PBEsol run on rhombohedral HIrSSe (R3m) finished: lowest optical phonon at the zone centre (negative if imaginary) = 217.1 cm⁻¹, mean electronic relative permittivity = 9.186, long-wavelength refractive index (mean over directions) = 3.031
HSE12 run on 4H-ZnS finished: calculated smallest direct gap = 3.820 eV [measured: band gap = 3.85 eV (4H)]
GW (G0W0 from r2SCAN) run on orthorhombic NaAu2PSe4 (I222), at 1.5 GPa finished: calculated smallest direct gap = 2.006 eV
PBEsol run on trigonal Ca3Cu2Zn2P4 (P-3m1), -1.5% [0001] uniaxial strain finished: volume = 18.0 Å³/atom [measured: unstrained Ca3Cu2Zn2P4 (P-3m1): volume = 18.71 Å³/atom (diffraction)]
r2SCAN run on tetragonal Cu4As (I4/m), -1.2% [110] uniaxial strain (remark: without LO-TO splitting) finished: highest zone-center phonon = 207 cm-1
MACE-MPA-0 (machine-learned potential) run on FeNiCu2 (I-4m2) finished: bulk modulus = 169 GPa
BEEF-vdW run on rhombohedral GaS (R-3m) finished: lowest optical phonon at the zone centre (negative if imaginary) = 56.60 cm⁻¹
r2SCAN run on NaCaIrH6 (F-43m) finished: lowest optical phonon at the zone centre (negative if imaginary) = 162.9 cm⁻¹, mean electronic relative permittivity = 3.658, long-wavelength refractive index (mean over directions) = 1.913, birefringence (extraordinary less ordinary index) = 0.000
AM05 run on GeSiCSn (R3m) finished: density of states within about 0.2 eV of the Fermi level = 0.044 states/eV per atom
HISS run on tetragonal CaCu2Zn2B (P4/mmm) finished: elastic constant C33 = 153.1 GPa, elastic constant C44 = 50.88 GPa, Poisson's ratio (Hill average) = 0.281, longitudinal speed of sound in a polycrystal = 5.123 km/s, transverse speed of sound in a polycrystal = 2.825 km/s, elastic Debye temperature = 377.5 K
HSE06 run on trigonal Ba3FeBi2O9 (P-3m1) finished: bulk modulus = 135 GPa
PBEsol run on rhombohedral ZnSnF6 (R-3), biaxial ε_∥ = -3%, (0001) plane finished: static dielectric constant = 6.5